HSE06@PBE run on SrZnNF (No. 129), (100) facet, 3.7-Å-thick slab finished: calculated band gap = 2.0 eV
PBE0@PBE run on corundum-type indium(III) oxide, (0001) facet, 14.8-Å-thick slab finished: calculated band gap = 3.2 eV [experimental value: bulk In2O3 (corundum (α), R-3c): optical gap = 3.7 eV]
DFT (PBEsol) run on hexagonal ReB2 (P63/mmc), (10-10) surface, 7.5 Å film finished: calculated band gap = 0.0 eV
DFT (PBE) run on In2GaAlN4 (Cm) finished: calculated band gap = 0.8 eV
DFT (PBE) run on full-Heusler Co₂MnSi, (110) facet, 5.8-Å-thick slab finished: calculated band gap = 0.0 eV [experimental value: bulk Co2MnSi (full-Heusler, Fm-3m): band gap = 0 eV (metallic, no gap)]
DFT (PBEsol) run on anticotunnite sodium sulphide, (001) facet, 4.2-Å-thick slab finished: calculated band gap = 1.7 eV
r2SCAN meta-GGA run on alpha-hafnium finished: calculated band gap = 0.0 eV [experimental value: band gap = 0 eV (hcp, a metal, no gap)]
DFT (PBE) run on SiTe2 (I-42d) finished: calculated band gap = 1.1 eV
DFT (PBE) run on bismuth indate (No. 62) finished: calculated band gap = 2.4 eV
DFT (PBEsol) run on titanium(III) oxyfluoride (No. 166), (0001) facet, 17.3-Å-thick slab finished: calculated band gap = 0.0 eV
BLYP run on CuGaAsBr (R3m), (11-20) surface, 8.1 Å film finished: calculated band gap = 1.3 eV
r2SCAN meta-GGA run on YScN₂ (No. 123), (110) facet, 21.3-Å-thick slab finished: calculated band gap = 0.4 eV
HSE06@PBE run on ferroelectric sodium nitrite, (010) facet, 13.5-Å-thick slab finished: calculated band gap = 3.8 eV [experimental value: bulk NaNO2 (Imm2): optical gap = 3.14 eV (293 K)]
GW (G0W0@PBE) run on C (Fd-3m) finished: calculated band gap = 5.4 eV [experimental value: band gap = 5.5 eV (diamond)]
DFT (PBE) run on HfPtSi (No. 62), (001) facet, 3.8-Å-thick slab finished: calculated band gap = 0.0 eV
DFT (PBEsol) run on Sc₃Cd (No. 194), (0001) facet, 7.8-Å-thick slab finished: calculated band gap = 0.0 eV
DFT (PBE) run on K₂PtS₂ (No. 71), (010) facet, 10.3-Å-thick slab finished: calculated band gap = 0.2 eV
HSE06@PBE run on InGaSeTe (No. 156) (remark: doubtful: the gap is so narrow that the bands may be crossed or inverted) finished: calculated band gap = 0.1 eV
revPBE+D3(BJ) run on BiSbSTe2 (Cm) finished: calculated band gap = 0.2 eV
DFT (PBE) run on zirconium diarsenide (No. 62), (001) facet, 4.5-Å-thick slab finished: calculated band gap = 0.0 eV
HSE06@PBE run on PbGeSSe (No. 31) (remark: doubtful: the step to a band edge, which was taken from another method's bands, may not hold here) finished: calculated band gap = 0.6 eV
HSEsol run on In4AlAs2Sb3 (R3m), (11-20) surface, 4.5 Å film finished: calculated band gap = 1.8 eV
HSE06@PBE run on magnesium telluride, film with its surfaces parallel to the (101̄0) planes, thickness t ≈ 12 Å finished: calculated band gap = 3.2 eV
HSE06@PBE run on W2SSe2Te (Cm) finished: calculated band gap = 1.2 eV
DFT (PBEsol) run on AuInSn (No. 166), (112̄0) facet, 9.3-Å-thick slab finished: calculated band gap = 0.0 eV
DFT (PBE) run on PtTe2 (P-3m1), (11-20) surface, 8.1 Å film finished: calculated band gap = 0.0 eV [experimental value: PtTe2 (layered 1T, P-3m1): band gap = 0.5 eV (monolayer, scanning tunneling spectroscopy)]
HSE06@PBE run on In₂Al₅AsSb₆ (No. 8) finished: calculated band gap = 1.3 eV
DFT (PBEsol) run on Hf₂Zr₂AuCu (No. 12), (100) facet, 5.6-Å-thick slab finished: calculated band gap = 0.0 eV
HSE06@PBE run on HfSnO₄ (No. 12), (110) facet, 11.3-Å-thick slab finished: calculated band gap = 4.1 eV
r2SCAN meta-GGA run on HfTa2NbO8 (Imm2), (010) surface, 10.5 Å film finished: calculated band gap = 0.0 eV
HSE06 hybrid DFT run on Y₂PN (No. 123) finished: calculated band gap = 0.0 eV
HSE06 hybrid DFT run on ordered ZnS₀.₇₅Se₀.₂₅ (No. 25) finished: calculated band gap = 3.0 eV